DFT results

HSE06 hybrid DFT predicts that Al15RuW8O48 [No. 149] has a formation energy per atom of -2.55 eV per atom.
r2SCAN+rVV10 predicts that (H3O)4HfTaF12 [P-1] has a formation energy per atom of -2.12 eV per atom.
r2SCAN meta-GGA gives Na6PdSi2 [No. 166] a formation energy per atom of -0.07 eV per atom.
r2SCAN meta-GGA gives β-MoSi2 [P6222] a formation energy per atom of -0.44 eV per atom. In the lab, MoSi2 (I4/mmm) shows a formation enthalpy of -131 kJ/mol (298 K, thermochemical tables).
r2SCAN+rVV10 predicts that ErZnAsO [P4/nmm] has a formation energy per atom of -2.10 eV per atom.
r2SCAN meta-GGA predicts that PuPdAl [No. 74] has a formation energy per atom of -0.70 eV per atom.
r2SCAN meta-GGA predicts that Ti7V16SiO56 [R-3] has a formation energy per atom of -2.73 eV per atom.
rev-vdW-DF2 predicts that HfZr7Mo16O64 [C2/m] has a formation energy per atom of -2.47 eV per atom.
r2SCAN+rVV10 predicts that Zr3GeTe3 [No. 214] has a formation energy per atom of -1.05 eV per atom.
r2SCAN meta-GGA gives Ba8Sr23NiO32 [No. 47] a formation energy per atom of -2.79 eV per atom.
vdW-DF-cx predicts that NbTe5 [Cmcm] has a formation energy per atom of -0.22 eV per atom.
r2SCAN meta-GGA predicts that Y2Mo3O12 [C2/c] has a formation energy per atom of -2.73 eV per atom.
HSE06 hybrid DFT gives CaAl2Ge2O8 [No. 147] a formation energy per atom of -2.54 eV per atom.
r2SCAN meta-GGA predicts that LaNiB3O7 [Cmme] has a formation energy per atom of -2.71 eV per atom.
r2SCAN meta-GGA gives CuRh2Te4 [No. 227] a formation energy per atom of -0.40 eV per atom.
rev-vdW-DF2 gives niobium trisulfide-HP a formation energy per atom of -0.92 eV per atom.